First-principles data

[CHGNet 0.3.0+D3(BJ) (machine-learned potential)] Pt3 S1 Se5 [P31m] (remark: doubtful: it relaxed to a cell whose proportions differ from the given one's by over 8%): mean atomic volume = 19 Å3/atom
[HISS+SOC] Cu6 Sn1 [R-3m]: mean atomic volume = 13 Å3/atom
[PBEsol] Ga3 Mg2 Pt2 [C2/m]: mean atomic volume = 17 Å3/atom
[SevenNet-0 (machine-learned potential)] Ba3Hf2S7 [I4/mmm]: mean atomic volume = 27 Å3/atom
[r2SCAN] As5 Ga3 In5 Sb3 [R3m], -1.2% (0001) biaxial strain: mean atomic volume = 28 Å3/atom
[r2SCAN] Np [Im-3m]: mean atomic volume = 17 Å3/atom; vs experiment: Np (Pnma): volume = 19.22 Å³/atom (diffraction)
[rev-vdW-DF2] Ag1 O7 S2 Ta1 [Cmcm], -1.6% (100) biaxial strain: mean atomic volume = 14 Å3/atom
[PBEsol] Fe2Pd7 [P-62m]: mean atomic volume = 14 Å3/atom